Simulation summary

| compound | symmetry | case | measured | method | result |
|---|---|---|---|---|---|
| S3Se3Sn2Ti | R3, #146 | +1% uniaxial strain along [11-20] | - | r2SCAN+D3(BJ) | mean atomic volume 23.8 Å³/atom |
| anticotunnite dilithium oxide | - | -1.5% biaxial strain in the (100) plane | unstrained Li2O (Fm-3m): volume 8.23 Å³/atom (diffraction) | SevenNet-l3i5+D3(BJ) (machine-learned potential) | mean atomic volume 7.0 Å³/atom |
| CoIrMo2 | P4/mmm, #123 | - | - | DFT-PBEsol | mean atomic volume 13.6 Å³/atom |
| Fe2NiPd | P4/nmm, #129 | - | - | DFT-r2SCAN | magnetic moment per atom 1.79 μB per atom |